{"formula": "ordered W0.5Mo0.5", "sg": "Cmmm", "xc": "WC", "near-Fermi-level density of states (DOS, window half-width ≈ 0.4 eV) [states/eV per atom]": 0.576}
{"formula": "Na8InHg3Pb4", "sg": "P-6m2", "case": "+3% (0001) biaxial strain, out-of-plane dimension fixed", "xc": "PBE", "near-Fermi-level density of states (DOS, window half-width ≈ 0.4 eV) [states/eV per atom]": 0.338, "E_strain [meV atom⁻¹]": 10.03, "average in-plane normal stress (+ tensile, − compressive) [GPa]": 1.571}
{"formula": "ThMn12-type Be12Ti", "case": "(100) biaxial strain, ε = +0.75%", "xc": "PBE", "near-Fermi-level density of states (DOS, window half-width ≈ 0.4 eV) [states/eV per atom]": 0.222, "average in-plane normal stress (+ tensile, − compressive) [GPa]": 2.529}
{"formula": "Ti2WMoS8", "sg": "P3m1", "xc": "GFN1-xTB (tight binding)", "remark": "doubtful: it relaxed to a cell whose proportions differ from the given one's by over 8%", "near-Fermi-level density of states (DOS, window half-width ≈ 0.4 eV) [states/eV per atom]": 0.385}
{"formula": "Hf3NbO8", "sg": "P-4m2", "xc": "r²SCAN", "remark": "doubtful: the average over energy may be far from the value at the Fermi level itself, and can even change the other way", "near-Fermi-level density of states (DOS, window half-width ≈ 0.4 eV) [states/eV per atom]": 0.258}
{"formula": "La2C3", "sg": "I-43d", "case": "+1.6% biaxial strain in the (001) plane", "xc": "r²SCAN", "near-Fermi-level density of states (DOS, window half-width ≈ 0.4 eV) [states/eV per atom]": 0.619}
{"formula": "HfNbC2", "sg": "R-3m", "xc": "LDA", "near-Fermi-level density of states (DOS, window half-width ≈ 0.4 eV) [states/eV per atom]": 0.310}
{"formula": "dicalcium ruthenate (Ca2RuO4)", "sg": "Cmce", "case": "(001) biaxial strain, ε = +2%", "xc": "LDA", "near-Fermi-level density of states (DOS, window half-width ≈ 0.4 eV) [states/eV per atom]": 0.467, "spin polarization near E_F [%]": -12.56, "highest spin moment of any atom [μ_B]": 0.731, "experiment": "unstrained Ca2RuO4 (S-Pbca (insulating)): ordered moment = 1.3 μB (for Ru, neutron powder diffraction)"}